Simulation summary

According to DFT-HSE06, the (11-20) surface of Y2CS (space group P63/mmc) (7.3 Å film) has a calculated lowest direct bandgap of 1.756 eV.
At the HISS level, a (11-20) slab of Pb3Sn2Se4Te (space group R3m, rhombohedral) (8.6 Å thick film) shows a calculated lowest direct bandgap of 1.569 eV.
According to HSE12s, a slab model of the (11-20) surface of ordered K0.5Na0.5GeAs (thickness t ≈ 8 Å) has a calculated lowest direct bandgap of 1.101 eV.
According to sX-LDA, KGeF3 (space group P21/m, monoclinic) has a calculated lowest direct bandgap of 4.878 eV.
According to DFT-HSE06, a (001) slab of Pb2O3 (space group Pnma, orthorhombic) (8.8 Å thick film) has a calculated lowest direct bandgap of 1.876 eV.
At the DFT-HSE06 level, the (11-20) surface of SrAuAs (space group P-6m2) (8.9 Å film) shows a calculated lowest direct bandgap of 0.775 eV.
At the optB86b-vdW level, SrSeO4 (space group I41/a, tetragonal) shows a calculated lowest direct bandgap of 3.987 eV.
At the evGW0@r2SCAN level, a (110) slab of SrCaSi (space group F-43m, cubic) (5.2 Å thick film) shows a calculated lowest direct bandgap of 1.634 eV.
At the DFT-HSE06 level, LiAlSi2O6 (space group C2/c, monoclinic) shows a calculated lowest direct bandgap of 7.641 eV.
At the DFT-HSE06 level, a (100) slab of In3B2PAs4 (space group Imm2, orthorhombic) (3.8 Å thick film) shows a calculated lowest direct bandgap of 0.840 eV.
At the HSEsol+SOC level, a (001) slab of LuTaO4 (space group C2/m, monoclinic) (13.4 Å thick film) shows a calculated lowest direct bandgap of 5.508 eV.
According to DFT-HSE06, the (110) surface of BaCuBi (space group I41md) (8.3 Å film) has a calculated lowest direct bandgap of 0.837 eV.
According to HSE12, a (10-10) slab of Cd2ZnS3 (space group P63mc, hexagonal) (10.4 Å thick film) has a calculated lowest direct bandgap of 2.913 eV.
According to HISS, a (100) slab of Hg2ZnO3 (space group Cmc21, orthorhombic) (15.8 Å thick film) has a calculated lowest direct bandgap of 1.415 eV.
At the DFT-HSE06 level, a (11-20) slab of CdInSbSe (space group R3m, rhombohedral) (9.0 Å thick film) shows a calculated lowest direct bandgap of 1.733 eV.
At the HSEsol level, a (110) slab of CsAuC2 (space group P4/mmm, tetragonal) (13.4 Å thick film) shows a calculated lowest direct bandgap of 2.694 eV.
At the HLE17 level, a sheet of TiS2I2 (space group P-1) (1 layer) shows a calculated lowest direct bandgap of 0.957 eV.
According to DFT-HSE06, Hg3S2Se (space group Cmc21, orthorhombic) has a calculated lowest direct bandgap of 0.270 eV.
According to HSEsol+SOC, Rb2LiIrH6 (space group P-3m1) has a calculated lowest direct bandgap of 4.349 eV.
According to DFT-PBEsol, the (11-20) surface of SrCuAs (space group P63/mmc) (8.4 Å film) has a calculated lowest direct bandgap of 0.541 eV.
According to HSE03, a nanosheet of BiSb2GaTe6 (space group Cm, monoclinic) (N = 2 layers) has a calculated lowest direct bandgap of 0.702 eV.
According to HSEsol, the (100) surface of α-V2O5 (space group Pmmn) (5.3 Å film) has a calculated lowest direct bandgap of 4.019 eV. Experiment gives bulk V2O5 (Pmmn) a smallest direct gap of 2.3 eV (powder, diffuse reflectance).
At the r2SCAN+rVV10 level, K2BC3N3 (space group Fdd2, orthorhombic) shows a calculated lowest direct bandgap of 2.705 eV.
At the DFT-PBEsol level, a (110) slab of KAg3Te2 (space group C2/m, monoclinic) (4.3 Å thick film) shows a calculated lowest direct bandgap of 1.904 eV.
At the DFT-HSE06 level, a (001) slab of Pb2CdS3 (space group Immm, orthorhombic) (6.1 Å thick film) shows a calculated lowest direct bandgap of 0.565 eV.
At the HSE12 level, CuHfNS (space group R-3m) shows a calculated lowest direct bandgap of 3.207 eV.
At the DFT-HSE06 level, a (110) slab of cubic Mg2Ge (11.2 Å thick film) shows a calculated lowest direct bandgap of 0.657 eV. Experimentally, bulk Mg2Ge (Fm-3m) has a smallest direct gap of 1.64 eV.
At the HSEsol level, Cd2HgS2Se (space group Imm2) shows a calculated lowest direct bandgap of 1.036 eV.
At the N12-SX level, NaAcTe2 (space group R-3m, rhombohedral) shows a calculated lowest direct bandgap of 3.040 eV.
At the DFT-HSE06 level, a (11-20) slab of KBrF6 (space group R-3m, rhombohedral) (3.8 Å thick film) shows a calculated lowest direct bandgap of 5.321 eV.
According to HSE06+D3(BJ), a nanosheet of Zr3S2Se4 (space group C2/m, monoclinic) (number of layers: 1) has a calculated lowest direct bandgap of 1.499 eV and a hole conductivity effective mass (directional harmonic mean) of 0.209 mₑ.
According to MS-PBEl, a (100) slab of Rb2AgAuH6 (space group I4/mmm, tetragonal) (5.8 Å thick film) has a calculated lowest direct bandgap of 3.556 eV.